Calculated properties

monoclinic CNTi2 (C2/m), (010)-oriented surface, 6.0 Å film by PBEsol => average nearest-neighbor distance 1.999 Å, extent of the slab's atomic coordinates along the surface normal 4.557 Å, shortest interatomic contact 1.946 Å
rhombohedral Bi2MnSe2Te2 (R-3m) by PET-OMat-S+D3(BJ) (machine-learned potential) => ΔEf -0.3 eV per atom
tetragonal ordered CsPbI2.5Br0.5 (I4/mmm) by PBE => CBM effective mass 0.18 mₑ
monoclinic Al3As2P (Cc) by PBEsol => crystallographic density Dx 3.284 g/cc, average nearest-neighbor distance 2.402 Å, unit cell dimension a 6.869 Å, cell length b 11.90 Å, lattice parameter c 6.868 Å, cell angle beta (conventional cell) 109.4 degrees
orthorhombic cadmium arsenide CdAs (Pbca) by PBE+D4 (remark: doubtful: it includes the strain energy of another functional's geometry) => ΔEf 0.0 eV per atom
tetragonal ordered Hf0.5Ti0.5N (P4/mmm), P atom occupying a N lattice site (next to 2 Hf and 4 Ti), 12.5% P by PBEsol => unit cell dimension a 3.144 Å, lattice parameter c 4.530 Å, mean distance between the dopant and its 6 nearest neighbours 2.410 Å, atomic volume change ΔΩ/Ω0 6.969 %
hexagonal boron nitride (BN) (P-6m2), C atom occupying a N lattice site (site 1 of 2), 12.5% C by r2SCAN+rVV10 => calculated widest DOS gap near the Fermi level EF 2.903 eV, calculated occupied-unoccupied gap 0.771 eV [expt.: undoped BN (P-6m2): optical gap 6.04 eV (deep-UV cryogenic micro-photoluminescence of the exciton)]
cubic hafnium platinum silicide HfPtSi (F-43m), neutral Si vacancy defect, 24-atom cell by PBE => average outward breathing displacement of the defect's nearest neighbours 0.075 Å, maximum change in position of a host atom 0.075 Å
NbWSe3Te (P3m1), neutral Cu interstitial, 24-atom cell, from the pure elements by rVV10 => E_f 0.7 eV
orthorhombic GePd3Pt3Si2 (Amm2), Cd atom occupying a Pd lattice site (11-fold site), 16.7% Cd by PBEsol => density of electronic states g(E) within roughly 0.4 eV on either side of the Fermi level 0.186 states/eV per atom
orthorhombic ordered Sn0.75Si0.25O2 (Immm) by MACE-MPA-0 (machine-learned potential) => V/N 11 Å³ per atom
tetragonal tantalum dioxide (TaO2) (I41/amd), (110)-oriented surface, 4.3 Å film by MACE-MPA-0 (machine-learned potential) => γ_surf 1.7 J/m2
PbCd4S5 (C2/m), (010) surface, 7.8 Å film by LAK => CBM depth below vacuum 4.0 eV
WNbS2Se2 (P3m1), Bi substituting for Nb, 1 in 4 by GFN1-xTB (tight binding) => density of electronic states g(E) within roughly 0.4 eV on either side of the Fermi level 0.395 states/eV per atom
trigonal ordered Hg0.5Cd0.5Se (P3m1), (11-20)-oriented surface, 8.8 Å film by PBE => γ_surf 0.2 J/m2
rhombohedral CoAuIn2Al2 intermetallic (R-3m), (11-20)-oriented surface, 4.2 Å film by PBEsol (remark: doubtful: it includes the strain energy of another functional's geometry) => γ_surf 1.1 J/m2
trigonal zirconium titanium nitride ZrTi2N3 (P-3m1), (10-10)-oriented surface, 5.3 Å film by PBEsol => γ_surf 3.0 J/m2
oldhamite (calcium sulfide), (001)-oriented surface, 14.1 Å film by PBE (remark: doubtful: it includes the strain energy of another functional's geometry) => γ_surf 0.4 J/m2
ThCu2Ge2 (I4/mmm), (100) surface, 8.3 Å film by r²SCAN => electron work function 4.1 eV
orthorhombic ordered PdSi0.5Ge0.5 (Pmc21), (010)-oriented surface, 6.2 Å film by PBEsol => γ_surf 1.7 J/m2
orthorhombic Ba2Sn intermetallic (Pnma), (010)-oriented surface, 8.5 Å film by PBE => average nearest-neighbor distance 3.421 Å, extent of the slab's atomic coordinates along the surface normal 6.881 Å, shortest interatomic contact 3.361 Å
tetragonal chromium monoboride, (110)-oriented surface, 5.1 Å film by LDA (remark: doubtful: it includes the strain energy of another functional's geometry) => γ_surf 3.6 J/m2
rhombohedral ordered Sn0.25Ge0.75 (R3m), (11-20)-oriented surface, 8.3 Å film, hydrogen-capped by PBEsol => ionization potential (IP) 4.5 eV
Sc2O3 (C2/m), (100) surface, 11.3 Å film by MS2 (remark: doubtful: it includes the strain energy of another functional's geometry) => γ_surf 1.1 J/m2
B1 scandium monosulfide, N atom occupying a S lattice site, 1 in 16 by r²SCAN => unit cell dimension a 5.185 Å, mean distance between the dopant and its 6 nearest neighbours 2.311 Å, atomic volume change ΔΩ/Ω0 -1.878 %
orthorhombic titanium molybdenum silicide Ti3MoSi4 (Pmmm), neutral antisite Mo on the Ti sublattice (site 3 of 3), under -1.5% of biaxial strain in the (010) plane (on the ordered crystal's own axes), 32-atom cell, from the pure elements by PBEsol => E_f 1.3 eV
hexagonal ordered Ge1.5Si1.5N4 (P-6), neutral Ge vacancy defect, 28-atom cell, from the pure elements by LDA (remark: doubtful: it includes the strain energy of another functional's geometry) => E_f 10.0 eV
rhombohedral strontium nitride fluoride (Sr2NF) (R-3m), (11-20)-oriented surface, 7.6 Å film by PBE => average nearest-neighbor distance 2.438 Å, extent of the slab's atomic coordinates along the surface normal 5.579 Å, shortest interatomic contact 2.401 Å
rhombohedral ordered NaTa0.5Nb0.5S3 (R3) by LDA (remark: doubtful: it includes the strain energy of another functional's geometry) => ΔEf -1.1 eV per atom
Ti2IrNiGe2 (Pmn21), (100) surface, 5.8 Å film by r²SCAN => electron work function 4.6 eV
hexagonal calcium copper phosphide CaCuP (P63/mmc), (11-20)-oriented surface, 6.0 Å film by r²SCAN => average nearest-neighbor distance 2.448 Å, extent of the slab's atomic coordinates along the surface normal 4.181 Å, shortest interatomic contact 2.222 Å
wurtzite MgO (P63mc), Fe substituting for Mg, 1 in 18 by HSE06 => calculated widest DOS gap near the Fermi level EF 2.352 eV, calculated occupied-unoccupied gap 1.516 eV, total magnetization of the cell 4.004 μ_B, largest local magnetic moment (spin contribution) 3.601 μ_B [expt.: undoped MgO (rock-salt, Fm-3m): band gap 7.8 eV (approximate)]